First-principles data

Task: estimate the PBE+SOC result for CoTiNi2Ge4 (Pm).
Answer: density of states N(E) averaged over approximately EF ± 0.2 eV 0.567 states/eV per atom

Task: estimate the MACE-MPA-0 (machine-learned potential) result for alpha-quartz-type CO2.
Answer: energy per atom referenced to the P6222 structure -188.5 meV per atom

Task: estimate the PET-OMat-S (machine-learned potential) result for W2N (P-31m) (-1% biaxial strain in the (0001) plane).
Answer: E_strain 2.367 meV per atom and mean in-plane stress (negative in compression) -3.229 GPa

Task: estimate the r2SCAN result for Ta2Nb3C5 (Immm, no. 71) (+1.5% uniaxial strain along [100]).
Answer: mean atomic volume 11.3 A^3/atom

Q: What does PBE+D3 give for Sb2Se2Te (R-3m) (+3% biaxial strain in the (0001) plane)?
A: The lowest q = 0 optical phonon frequency ν_opt (minus sign if imaginary) is 54.42 cm⁻¹.

Task: estimate the vdW-DF-C09 result for Al8As7Sb (Pm) (remark: doubtful).
Answer: effective mass of electrons 0.20 mₑ

Q: What does PBEsol give for TiSi (Cmmm, no. 65)?
A: The density of states N(E) averaged over approximately EF ± 0.2 eV is 0.566 states/eV per atom and the average vF is 4.447 10⁵ m/s.

Task: estimate the r2SCAN result for B2 HfOs.
Answer: mean atomic volume 17.0 A^3/atom
Experiment gives it a volume of 16.99 Å³/atom (diffraction).